Simulation summary

As measured, Ca3V2O8 (II, trigonal, R3c) has a static permittivity of 16.6 (along a, 293 K, at 10 MHz). When orthorhombic Ca3V2O8 [Cmce] is calculated with r²SCAN0, the static permittivity is 9.4. In the lab, LaFeO3 (Pnma) shows an ordered moment of 4.4 μB (for Fe, 110 K, neutron powder diffraction) and a saturation magnetisation of 0.00829 T (orthoferrite (perovskite), 298 K, weak net moment of canted antiferromagnet). We ran r²SCAN on orthorhombic LaFeO3 [Pnma] and found that its largest atomic moment is 3.80 μB, its magnetisation is 0.00 T and its lead of parallel spins over the best other order is -311 meV per magnetic atom. We ran r²SCAN on a langasite-type Ba3Ga3NbSi2O14(10-10) slab and found that its surface energy is 1.04 J/m². When orthorhombic Sr3Ag4Sn4 [Immm] is calculated with r²SCAN, the density is 6.70 g/cm³, the energy above competing phases is 32 meV/atom, the cohesive energy is 3.17 eV/atom and the states at Fermi level is 0.54 per eV per atom. We ran r²SCAN on rhombohedral SrAl2O(BO3)2 [R-3c] and found that its electronic permittivity by r2SCAN is 2.36. When orthorhombic InAsSe [Pnma] is calculated with vdW-DF-cx, the net moment is 0.00 μB per atom. When tetragonal Li2HgGeO4 [I-42m] is calculated with derived from AMSET without the carriers' screening of phonons (r²SCAN's bands fitted to HSE06's, with spin-orbit coupling), and from the phonons' Boltzmann equation (r²SCAN+rVV10), the peak figure of merit with electrons at 600 K for the lattice scaled from 300 K is 0.053. When the (010) surface of Ag2SnTeS2 [Imm2] is calculated with r²SCAN, the surface energy is 0.26 J/m². We ran GGA-PBEsol on Tb2GeSi [Amm2] (wavelength: 633, thickness: 10) and found that its least plasma energy over polarisations is 1.99 eV, its ratio of the second-greatest to the greatest of the three principal plasma energies is 0.54, its reflectance at 633 nm is 46 %, its plasmonic quality −ε1/ε2 at 633 nm is 0.00, its lightness L* is 73 and its redness a* is 2. When Y3VO6 [R-3] is calculated with r²SCAN, the highest vibration at Γ, without the longitudinal shift is 632 cm⁻¹, the share of the strongest infrared line in the strength of all is 21 %, the strength of the strongest infrared line is 1876 km/mol per formula unit and the strength per volume of all the infrared lines is 65.11 km/mol per Å³. We ran r²SCAN on cubic perovskite RbZnF3 and found that its energy of formation is -2.82 eV per atom. Experimentally, LiAlO2 (R-3m) has a density of 3.41 g/cm³ (α). When alpha-LiAlO2 [R-3m] is calculated with r²SCAN, the density is 3.41 g/cm³ and the energy above competing phases is -80 meV/atom. We ran r²SCAN+rVV10 on tetragonal Ag2HgGeS4 [I-4] and found that its energy of formation is -0.28 eV per atom. When orthorhombic Zr2CuGe4 [Cmcm] is calculated with r²SCAN, the shear modulus is 82 GPa and the Young's modulus is 201 GPa. We ran r²SCAN on pyrochlore Pt2In2O7 and found that its bulk modulus is 222 GPa. When Al2MoO6 [P42/mnm] is calculated with r²SCAN, the lattice thermal conductivity in r2SCAN at 300 K in the best direction is 12.04 W/(m K). When SrMnO3 [Pm-3m] is calculated with r²SCAN+U (remark: without scattering by spins), the lattice thermal conductivity along a at 300 K by the Boltzmann equation in r2SCAN+U is 8.24 W/(m K), the lattice thermal conductivity along b at 300 K by the Boltzmann equation in r2SCAN+U is 8.24 W/(m K), the lattice thermal conductivity along c at 300 K by the Boltzmann equation in r2SCAN+U is 8.24 W/(m K), the lattice thermal conductivity in its best direction at 300 K by the Boltzmann equation in r2SCAN+U is 8.24 W/(m K) and the mean lattice thermal conductivity with one isotope of each element at 300 K by the Boltzmann equation in r2SCAN+U is 8.25 W/(m K). We ran r²SCAN+rVV10 on tetragonal In5Bi3 [I4/mcm] and found that its density is 8.81 g/cm³, its energy above competing phases is 55 meV/atom, its cohesive energy is 2.57 eV/atom and its states at Fermi level is 0.49 per eV per atom. When monoclinic Li3Sb2(BO3)3 [P21/c] is calculated with r²SCANh, the energy of formation is -2.12 eV per atom. When orthorhombic Ca5Al2Bi6 [Pbam] is calculated with r²SCAN, the bulk modulus is 37 GPa. When tetragonal AgCdInSe3 [I-42d] is calculated with r²SCAN+rVV10, the bulk modulus is 54 GPa. When monoclinic BaRuO4 [P21/c] (gap: HSE06, wavelength: 225, period: 100, width: 30, height: 150) is calculated with Meep, on r²SCAN with the gap of HSE06, the wire-grid extinction ratio at 225 nm is 9.5 dB and the wire-grid transmittance at 225 nm is 64 %. We ran r²SCAN on Cu8In [P-31m] and found that its shear modulus is 42 GPa and its Young's modulus is 116 GPa. We ran r²SCAN on rhombohedral PbSnTe2 [R-3m] and found that its density is 7.16 g/cm³, its energy above competing phases is 4 meV/atom and its cohesive energy is 3.02 eV/atom. When BiInO3 [Pna21] (gap: own, wavelength: 589, thickness: 500) is calculated with r²SCAN with independent particles and r²SCANh's gap, at 589 nm, the refractive index at 589 nm, if that lies below the direct gap is 2.343 and the birefringence at 589 nm, if that lies below the direct gap is 0.074. In the lab, SrO (Fm-3m) shows a band gap of 5.9 eV (rock-salt) and a smallest direct gap of 5.79 eV (at X, at an unstated temperature, by optical measurements, on a single crystal). When B1 SrO is calculated with QSGW with the vertex, the band gap by QSGW with the vertex is 6.54 eV and the least direct gap by QSGW with the vertex is 6.62 eV. We ran r²SCAN, with independent particles on Fe2Co2Ge [R-3m] and found that its film's extinction coefficient k at 248 nm is 1.92 and its film's refractive index n at 248 nm is 1.87. When Ca3UN4 [I4/mmm] (gap: own, wavelength: 532, pitch: 239, height: 266) is calculated with Meep, on r²SCAN, the efficiency of a flat lens's zone at 532 nm is 10.8 %. When orthorhombic CaMoO3 [Pnma] is calculated with r²SCAN, the net moment is 0.00 μB per atom. We ran r²SCAN+rVV10 on an orthorhombic TmRhO3(301) slab [Pnma] (remark: may be polar) and found that its surface energy is 2.36 J/m². When BaIn2Te4 [Cccm] is calculated with HSE06 with spin-orbit coupling where it matters, over all directions, the mean electron mass is 0.31 electron masses. We ran r²SCAN on monoclinic BaPt2SnBi [P21/m] and found that its net moment is 0.00 μB per atom.